DFT results

aluminum orthotantalate in I4₁md by r²SCAN, Reuss's bound at 300 K → Reuss bulk modulus at 300 K by r2SCAN 227.9 GPa
YRh(BO₃)₂ in R-3 by r²SCAN, Reuss's bound at 300 K → Reuss bulk modulus at 300 K by r2SCAN 168.8 GPa
Zn₂PdO₃ in P-4m2 by r²SCAN, Reuss's bound at 300 K → Reuss bulk modulus at 300 K by r2SCAN 152.4 GPa
γ-TiCu in P4/nmm by r²SCAN, Reuss's bound at 300 K → Reuss bulk modulus at 300 K by r2SCAN 138.7 GPa
Ni2B in I4/mcm by r²SCAN, Reuss's bound at 300 K → Reuss bulk modulus at 300 K by r2SCAN 260.3 GPa; vs experiment: bulk modulus 236.8 GPa (powder, high-pressure X-ray diffraction)
Zn₃InAlO₆ in R3m by r²SCAN, Reuss's bound at 300 K → Reuss bulk modulus at 300 K by r2SCAN 165.2 GPa
YAgO₂ in P6₃/mmc by r²SCAN, Reuss's bound at 300 K → Reuss bulk modulus at 300 K by r2SCAN 110.5 GPa
DyMg in Pm-3m by r²SCAN, Reuss's bound at 300 K → Reuss bulk modulus at 300 K by r2SCAN 42.1 GPa